With r2SCAN+rVV10, we obtain for cubic nickel oxide a density of 6.94 g/cm³, a ΔE vs. competing phases of -63 meV atom⁻¹ and an atomization energy per atom of 5.09 eV per atom. Experiment gives it a density of 6.67 g/cm³ (cubic, 298 K) and a cohesive energy of 4.8 eV per atom.
Calculations on Sr<sub>3</sub>Fe<sub>2</sub>O<sub>5</sub> (Immm) with r2SCAN+rVV10 yield a largest local moment of 3.29 μ_B, a magnetisation μ<sub>0M</sub> of 0.00 T and a min(E<sub>non</sub>-FM) − E<sub>FM</sub> of -114 meV per magnetic atom. In the lab, it shows an ordered moment of 2.76 μB (for Fe, 1.4 K, neutron powder diffraction).
With r2SCAN, we obtain for NbWB (Cmcm) a bulk modulus B of 293 GPa.
With r2SCAN, we obtain for BiIn<sub>17</sub>Al<sub>6</sub>O<sub>36</sub> (P1) a density of 6.70 g/cm³, a ΔE vs. competing phases of 42 meV atom⁻¹ and an atomization energy per atom of 4.92 eV per atom.
Calculations on the CeCoAl(31-1) surface (C2/m) (spin-unpolarized) with r2SCAN yield a surface energy of 1.26 J/m2.
With r2SCAN+rVV10, we obtain for K<sub>6</sub>OTe<sub>2</sub> (Fm-3m) a formation enthalpy of -1.22 eV per atom.
Calculations on the Ti<sub>9</sub>C<sub>2</sub>N<sub>4</sub>(0001) surface (P-3c1) with r2SCAN yield a surface energy of 2.79 J/m2.
Calculations on Fe<sub>3</sub>Ni<sub>3</sub>Pt<sub>2</sub> (Pmmm) with r2SCAN yield an E<sub>form</sub> of the lowest-energy stoichiometric antisite pair of 0.16 eV.
With r2SCAN, we obtain for the (20-1) surface of Hf5Zr3N2 (C2/m) (remark: on (20−1), next to Hf, at a higher saddle than the lowest, with the bond at 1.13 Å) a r²SCAN transition state energy for dissociative chemisorption of H<sub>2</sub>O of -0.975 eV.
With G0W0 from r2SCAN, we obtain for Sr<sub>3</sub>CdO<sub>4</sub> (Pm-3m) a bandgap calculated with G0W0 of 2.09 eV.
With r2SCAN, we obtain for the Sc<sub>3</sub>Se(301) surface (Pnma) a WF of 3.06 eV.
Calculations on AgZn2GaO4 (Pmn21) with r2SCAN yield a hydrogenic donor ionization energy E<sub>D</sub> of 33.4 meV, an effective donor Bohr radius a<sub>D</sub> of 22.3 Å and a static relative permittivity ε<sub>r</sub> screening a point charge of 9.6.
With PBEsol, we obtain for Ca<sub>3</sub>HgN (Pm-3m) a net magnetic moment μ of 0.00 μ_B/atom.
Calculations on InGeTe<sub>3</sub> (P-31m) with r2SCAN+rVV10 yield a shear modulus of elasticity of 15 GPa and a modulus of elasticity in tension of 39 GPa.
With r2SCAN, we obtain for the PbMg<sub>15</sub>Ta<sub>8</sub>N<sub>24</sub>(010) surface (P1) a surface energy of 0.97 J/m2.
Calculations on a neutral aluminum-site vacancy in Zr<sub>3</sub>AlC<sub>2</sub> MAX phase (in the aluminum-rich limit) with r2SCAN yield a formation energy E<sub>f</sub> of 2.33 eV.